C12H18MnO14S2 [P-1] | HSE06 | theoretical band gap 3.02 eV
Cu2Co3MnO8 [P4332] | HSE06 | theoretical band gap 0.00 eV
Rh2RuTa3 [P4/mmm] | r2SCAN | theoretical band gap 0.00 eV
Cr6ScP4 [P-6m2] | r2SCAN | theoretical band gap 0.00 eV
SnCuLaS3 [Pnma] | HSE06 | theoretical band gap 1.47 eV
NpAlO3 [R-3c] | HSE06 | theoretical band gap 2.87 eV
Zr2NiLaN4 [Cmcm] | HSE06 | theoretical band gap 0.00 eV
La2Pd2Al [P4/mbm] | r2SCAN | theoretical band gap 0.00 eV
KMgBi [P4/nmm] | HSE06 | theoretical band gap 1.05 eV [expt.: band gap 0.02 eV (single crystal, 5.2 K, scanning tunnelling spectroscopy)]
AlPd2ScSr [I-4m2] | r2SCAN | theoretical band gap 0.00 eV
PaLa3K4S8 [R-3m] | HSE06 | theoretical band gap 0.00 eV
PuCuNaCl6 [P-31c] | r²SCAN+U+rVV10 | theoretical band gap 0.23 eV
Sr2LiNaH6 [Fm-3m] | HSE06 | theoretical band gap 2.69 eV
Na2NiPd2O6 [C2/m] | r²SCAN+U | theoretical band gap 1.52 eV
Sc6NiRh [I4/mmm] | r2SCAN | theoretical band gap 0.00 eV
ReTl2Br6 [Fm-3m] | HSE06 | theoretical band gap 2.43 eV
Rb3ScB2O6 [P-3m1] | r2SCAN | theoretical band gap 3.18 eV
Ni7CoFe4 [P-1] | r2SCAN | theoretical band gap 0.00 eV
TlAgPuS3 [Cmcm] | HSE06 | theoretical band gap 0.86 eV
SnMn2AcO6 [P1] | HSE06 | theoretical band gap 2.60 eV
brownmillerite Co2Ca2O5 [Pbcm] | HSE06 | theoretical band gap 0.00 eV
SnAuSe [Pnma] | HSE06 | theoretical band gap 0.00 eV
Rb6BrF5 [C2/m] | HSE06 | theoretical band gap 6.31 eV
Al3AgY2 [Fmmm] | r2SCAN | theoretical band gap 0.00 eV
NpY2Na3S6 [C2/m] | HSE06 | theoretical band gap 2.13 eV
PdZnF5 [C2/c] | HSE06 | theoretical band gap 2.92 eV
OsSrO4 [Pbcm] | HSE06 | theoretical band gap 1.18 eV
CsLuMo2O8 [P-3m1] | HSE06 | theoretical band gap 5.58 eV
perovskite rubidium calcium hydride | HSE06 | theoretical band gap 4.46 eV
Hf2ON2 [I4/mmm] | HSE06 | theoretical band gap 3.02 eV
Ga5FeSc3 [Amm2] | r2SCAN | theoretical band gap 0.00 eV
Cs2Rb4Zn2O5 [C2/m] | HSE06 | theoretical band gap 2.99 eV